Within r2SCAN, LiCeB (P-62m) is found to have a density of 5.41 g/cm³, a decomposition energy (negative if stable) of 361 meV/atom, an E_coh of 3.83 eV/atom and a density of states at the Fermi energy of 0.60 per eV per atom. AcTeSe (P21/c) was studied in r2SCAN, where its net spin moment equals 0.0 μB per atom. Within r²SCAN+D4, AlGeTe3 (C2/m) is found to have a density of 5.31 g/cm³ and a decomposition energy (negative if stable) of -1 meV/atom. Within r²SCAN+rVV10, MgIn₂Te₄ (magnesium indium telluride) (P4̄2m, #111) is found to have an effective mass of electrons of 0.18 m_0. Rb2KCoF6 (Fm-3m) was studied in r2SCAN, where its density equals 3.91 g/cm³, its decomposition energy (negative if stable) equals -27 meV/atom and its E_coh equals 4.01 eV/atom. Within HSE06, LuNa₃O₅Ti (C2, #5) is found to have a computed electronic band gap of 5.0 eV. Within r²SCAN+rVV10, AgCuS (silver copper sulfide) (Cmcm, #63) is found to have a V/N of 18 Å³ per atom. Measurements on AgCuS (Cmcm) find a volume of 18.00 Å³/atom (diffraction). α-NaFeO2-type SrHfN2 (R-3m) was studied in r2SCAN, where its mh* along the heaviest direction equals 1.10 m_0, its separation ΔE between the top valence band and the next lower band at the hole band edge equals 0.00 eV, its min[E_CB2(k) − E_CB1(k)] for k near the CBM equals 4.58 eV and its smallest energy separation to the next band among states near the valence band maximum equals 0.00 eV. LuNbO4 (I41/amd) was studied in HSE06, where its ε∞ equals 3.65, its frequency of the softest optical mode at the Brillouin-zone center equals 70 cm^-1 and its top of the phonon spectrum at Γ with the LO–TO correction applied equals 933 cm^-1. F₄Li₂Mo (C2/m, #12) was studied in r²SCAN+U, where its density equals 3.05 g/cm³ and its decomposition energy (negative if stable) equals 229 meV/atom. Within vdW-DF3-opt2, BrInSeSn (Pmn2₁, #31) is found to have a V/N of 29 Å³ per atom. Within r²SCAN+rVV10, wolframite-type indium vanadate (P2/c, #13) is found to have a net spin moment of 0.0 μB per atom. baddeleyite titanium dioxide (gap: G0W0, wavelength: 315, thickness: 500) was studied in r2SCAN, where its computed Kane energy EP of the lowest direct interband transition equals 0.38 eV. Within HSE06, clinopyroxene Ge₂InNaO₆ is found to have a computed electronic band gap of 4.4 eV. Within r²SCAN+rVV10, Mg(ClO₂)₂ (magnesium chlorite) (C2/m, #12) is found to have a net spin moment of 0.0 μB per atom. Within r2SCAN, Mg₄Pt₃Sb₄ (P4̄3m, #215) is found to have a net spin moment of 0.0 μB per atom. Within r2SCAN, Mg₂NaPdPt₂ (P4/mmm, #123) is found to have a bulk resistivity at room temperature of 4 μΩ·cm. Within PBEsol with the coupling to phonons, ScZrRhPd (F-43m) is found to have a Sommerfeld coefficient of 13.38 mJ/(mol K²). Within LDA, MgSiSr (P6₃/mmc, #194) is found to have a density of 3.16 g/cm³ and a density of states at the Fermi energy of 0.12 per eV per atom. Cl₂Cs₂I₂Mg (I4/mmm, #139) was studied in r²SCAN+rVV10, where its V/N equals 36 Å³ per atom. Within r²SCAN, from the optical spectrum, LiMgPt (F-43m) is found to have a conduction-electron plasma energy of 5.58 eV. Within r²SCAN+rVV10, CsPd₅ScTe₂ (P4/mmm, #123) is found to have a density of 7.91 g/cm³, a decomposition energy (negative if stable) of -6 meV/atom, an E_coh of 4.36 eV/atom and a density of states at the Fermi energy of 0.41 per eV per atom. LaAuGe (P63mc) was studied in r²SCAN+rVV10, where its V/N equals 24 Å³ per atom. In the lab, it shows a volume of 23.45 Å³/atom (diffraction). Within r2SCAN, YB₃O₆ (yttrium metaborate) (C2/c, #15) is found to have an ε∞ of 3.14.